Simulation summary

[r2SCAN+rVV10] NaCuFe₂Se₄ in Cm: largest atom-resolved magnetic moment = 3.39 Bohr magnetons, magnetisation μ0M = 0.00 T, energy of the lowest non-ferromagnetic order relative to the ferromagnetic state = -398 meV per magnetic atom
[r2SCAN+rVV10] CsCoO₂ in Cmce: largest atom-resolved magnetic moment = 2.59 Bohr magnetons, magnetisation μ0M = 0.00 T, energy of the lowest non-ferromagnetic order relative to the ferromagnetic state = -180 meV per magnetic atom [experimental value: ordered moment 2.628 μB (for Co, 300 K, neutron powder diffraction)]
[PBE] La₂CuO₄ in Cmce: largest atom-resolved magnetic moment = 0.29 Bohr magnetons, magnetisation μ0M = 0.00 T, absolute value of the spin polarization at EF = 0.0 %, energy of the lowest non-ferromagnetic order relative to the ferromagnetic state = -5 meV per magnetic atom [experimental value: ordered moment 0.6 μB (for Cu, neutron diffraction)]
[r2SCAN+rVV10] FeTeBr₇ in P1: largest atom-resolved magnetic moment = 3.73 Bohr magnetons, magnetisation μ0M = 0.00 T, energy of the lowest non-ferromagnetic order relative to the ferromagnetic state = -6 meV per magnetic atom
[r2SCAN] CoAlSi in Pnma: largest atom-resolved magnetic moment = 0.27 Bohr magnetons, magnetisation μ0M = 0.07 T, absolute value of the spin polarization at EF = 50 %, energy of the lowest non-ferromagnetic order relative to the ferromagnetic state = 9.1 meV per magnetic atom
[PBE] MnTiO₃-I: largest atom-resolved magnetic moment = 3.92 Bohr magnetons, magnetisation μ0M = 0.00 T, energy of the lowest non-ferromagnetic order relative to the ferromagnetic state = -78 meV per magnetic atom [experimental value: ordered moment 4.55 μB (I, for Mn, neutron diffraction)]
[r2SCAN] RbFeIO₆ in P312 (remark: the magnetic order is undecided): largest atom-resolved magnetic moment = 1.67 Bohr magnetons, magnetisation μ0M = 0.17 T, energy of the lowest non-ferromagnetic order relative to the ferromagnetic state = 0.0 meV per magnetic atom
[r2SCAN+U] CoF₄ in R3̄: largest atom-resolved magnetic moment = 2.30 Bohr magnetons, magnetisation μ0M = 0.54 T, energy of the lowest non-ferromagnetic order relative to the ferromagnetic state = 7 meV per magnetic atom
[r2SCAN+U] NiCr₂TcO₆ in R3: largest atom-resolved magnetic moment = 2.44 Bohr magnetons, magnetisation μ0M = 0.00 T, energy of the lowest non-ferromagnetic order relative to the ferromagnetic state = -81 meV per magnetic atom
[r2SCAN+rVV10] KCoCl₃ in P4/mmm: largest atom-resolved magnetic moment = 2.53 Bohr magnetons, magnetisation μ0M = 0.00 T, energy of the lowest non-ferromagnetic order relative to the ferromagnetic state = -68 meV per magnetic atom
[r2SCAN+U] Ba₂FePaO₆ in Fm3̄m: largest atom-resolved magnetic moment = 4.03 Bohr magnetons, magnetisation μ0M = 0.00 T, energy of the lowest non-ferromagnetic order relative to the ferromagnetic state = -4 meV per magnetic atom
[r2SCAN] NaMgCoH4 in I4mm: largest atom-resolved magnetic moment = 1.29 Bohr magnetons, magnetisation μ0M = 0.00 T, energy of the lowest non-ferromagnetic order relative to the ferromagnetic state = -42 meV per magnetic atom
[PBE] GdHO in Pnma: largest atom-resolved magnetic moment = 6.78 Bohr magnetons, magnetisation μ0M = 0.00 T, energy of the lowest non-ferromagnetic order relative to the ferromagnetic state = -8 meV per magnetic atom
[r2SCAN+U] Cr₃Ge₅O₁₆ in Imm2 (remark: the magnetic order is undecided): largest atom-resolved magnetic moment = 1.86 Bohr magnetons, magnetisation μ0M = 0.31 T, absolute value of the spin polarization at EF = 100 %
[r2SCAN] FeCrO₃ in R3c: largest atom-resolved magnetic moment = 3.72 Bohr magnetons, magnetisation μ0M = 0.00 T, energy of the lowest non-ferromagnetic order relative to the ferromagnetic state = -214 meV per magnetic atom
[PBE] Heusler Co2FeSn in Fm-3m: largest atom-resolved magnetic moment = 2.96 Bohr magnetons, magnetisation μ0M = 1.23 T, absolute value of the spin polarization at EF = 52 %, energy of the lowest non-ferromagnetic order relative to the ferromagnetic state = 90 meV per magnetic atom [experimental value: Co2FeSn (Fm-3m): saturation moment per atom 1.295 μB (film, 5 K, magnetometry)]
[PBE] DyTiGe in P4/nmm (remark: 4f moments left out): largest atom-resolved magnetic moment = 0.35 Bohr magnetons, magnetisation μ0M = 0.04 T, absolute value of the spin polarization at EF = 22 %, energy of the lowest non-ferromagnetic order relative to the ferromagnetic state = 6 meV per magnetic atom [experimental value: ordered moment 9.4 μB (for Dy, give or take 0.2, at 2 K, by neutron diffraction, on a powder)]
[r2SCAN+U] LiVO(PO₄) in Pnma: largest atom-resolved magnetic moment = 0.73 Bohr magnetons, magnetisation μ0M = 0.00 T, energy of the lowest non-ferromagnetic order relative to the ferromagnetic state = -2 meV per magnetic atom
[r2SCAN+rVV10] CdMnO3 in R-3: largest atom-resolved magnetic moment = 2.49 Bohr magnetons, magnetisation μ0M = 0.00 T, energy of the lowest non-ferromagnetic order relative to the ferromagnetic state = -10.2 meV per magnetic atom
[r2SCAN] LuHfFe₃Ga in P3̄m1: largest atom-resolved magnetic moment = 2.45 Bohr magnetons, magnetisation μ0M = 0.00 T, absolute value of the spin polarization at EF = 0.0 %, energy of the lowest non-ferromagnetic order relative to the ferromagnetic state = -55 meV per magnetic atom
[r2SCAN+rVV10] Cu₁₃Ti₅Se₁₆ in Pmm2 (remark: the magnetic order is undecided): largest atom-resolved magnetic moment = 0.65 Bohr magnetons, magnetisation μ0M = 0.02 T, energy of the lowest non-ferromagnetic order relative to the ferromagnetic state = 0.0 meV per magnetic atom
[r2SCAN] La2GaGe2 in Amm2: largest atom-resolved magnetic moment = 0.16 Bohr magnetons, magnetisation μ0M = 0.05 T, absolute value of the spin polarization at EF = 10 %, energy of the lowest non-ferromagnetic order relative to the ferromagnetic state = 0.0 meV per magnetic atom
[r2SCAN] Co(OH)₂ in Fdd2: largest atom-resolved magnetic moment = 2.38 Bohr magnetons, magnetisation μ0M = 0.00 T, energy of the lowest non-ferromagnetic order relative to the ferromagnetic state = -23.6 meV per magnetic atom
[r2SCAN] Ni₂CoSe₃ in P6₃/mmc: largest atom-resolved magnetic moment = 2.24 Bohr magnetons, magnetisation μ0M = 0.00 T
[r2SCAN] Ba₃CuIrO₆ in C2/c: largest atom-resolved magnetic moment = 0.59 Bohr magnetons, magnetisation μ0M = 0.00 T, energy of the lowest non-ferromagnetic order relative to the ferromagnetic state = -2 meV per magnetic atom
[r2SCAN] Y2Ru3Si in P63/mmc (remark: the magnetic order is undecided): largest atom-resolved magnetic moment = 0.75 Bohr magnetons, magnetisation μ0M = 0.21 T, absolute value of the spin polarization at EF = 15 %, energy of the lowest non-ferromagnetic order relative to the ferromagnetic state = 2 meV per magnetic atom
[r2SCAN] Ti₃Sb in Pm3̄n: largest atom-resolved magnetic moment = 0.59 Bohr magnetons, magnetisation μ0M = 0.42 T, absolute value of the spin polarization at EF = 3 %, energy of the lowest non-ferromagnetic order relative to the ferromagnetic state = 13 meV per magnetic atom
[r2SCAN] MgCrAs in P4/nmm: largest atom-resolved magnetic moment = 3.78 Bohr magnetons, magnetisation μ0M = 0.00 T, absolute value of the spin polarization at EF = 0.0 %, energy of the lowest non-ferromagnetic order relative to the ferromagnetic state = -345 meV per magnetic atom
[r2SCAN+U] V₃O₄ in I4₁/amd: largest atom-resolved magnetic moment = 1.81 Bohr magnetons, magnetisation μ0M = 0.00 T, energy of the lowest non-ferromagnetic order relative to the ferromagnetic state = -68 meV per magnetic atom
[HSE06+D3] FeF3·2H2O in C2/m: largest atom-resolved magnetic moment = 4.10 Bohr magnetons, magnetisation μ0M = 0.00 T
[HSE06] SrCrSb in P4/nmm: largest atom-resolved magnetic moment = 4.10 Bohr magnetons, magnetisation μ0M = 0.00 T
[r2SCAN] BaCrAs in P4/nmm: largest atom-resolved magnetic moment = 3.74 Bohr magnetons, magnetisation μ0M = 0.00 T, absolute value of the spin polarization at EF = 0.0 %, energy of the lowest non-ferromagnetic order relative to the ferromagnetic state = -348 meV per magnetic atom